Computed values

RuTiK2F6 (Fm-3m) | r²SCAN+D3(BJ)-ATM (remark: doubtful) | volume 16 Å³ per atom
Ta2Y2GeSi (P4mm) | SOGGA11 | density of states within about 0.2 eV of the Fermi level 0.998 states/eV per atom
orthorhombic WP2, under biaxial strain of +1% in the (001) plane | PBEsol (remark: without LO-TO splitting) | top optical phonon 531 cm⁻¹ [experiment: unstrained WP2 (Cmc21): highest zone-centre phonon = 550 cm⁻¹ (single crystal, Raman scattering)]
Cu8PtNi (P4/m), under biaxial strain of +1.6% in the (001) plane | r²SCAN+rVV10+SOC | energy relative to the unstrained cell 2.440 meV/atom | mean in-plane stress, positive in tension 1.979 GPa
cubic Li3Sb | PBE0 | calculated smallest direct gap 3.642 eV [experiment: Li3Sb (Fm-3m): smallest direct gap = 3.1 eV (film, optical)]
MoLi2Br6 (R-3) | rVV10 | bulk modulus 21 GPa
SnCdNa2Se4 (I-4) | optB88-vdW | mean electron mass 0.22 electron masses
WCaO4 (P2/c) | HSE06 | calculated band gap 4.9 eV
AuLaO (P4/nmm) | SevenNet-0 (machine-learned potential) | volume 21 Å³ per atom
SrOsRuO6 (P312) | revTPSS | energy of mixing from SrRu2O6 and SrOs2O6 in the P-31m structure -25.35 meV/atom
Nb2PdS6 (C2/m) | r²SCAN+rVV10 | lowest optical phonon at the zone centre (negative if imaginary) 83.19 cm⁻¹
Br (P21/c) | PET-MAD-S 1.6+D3(BJ) (machine-learned potential) (remark: doubtful: it relaxed to a cell whose proportions differ from the given one's by over 8%; without LO-TO splitting) | top optical phonon 263 cm⁻¹ [experiment: Br (Cmce): highest zone-centre phonon = 301 cm⁻¹ (Raman spectroscopy)]
Bi2MgSrRb2 (P-4m2) | PBEsol (remark: doubtful) | static permittivity 15
ZrHfNaN3 (C2/m) | SOGGA (remark: doubtful) | mean electron mass 0.72 electron masses
GaAl3Nb4Zr4 (Amm2) | PET-OMAD-S (machine-learned potential) | energy of formation -0.3 eV per atom
Cd6SSeTe4 (P3m1) | r2SCAN | energy of formation -0.6 eV per atom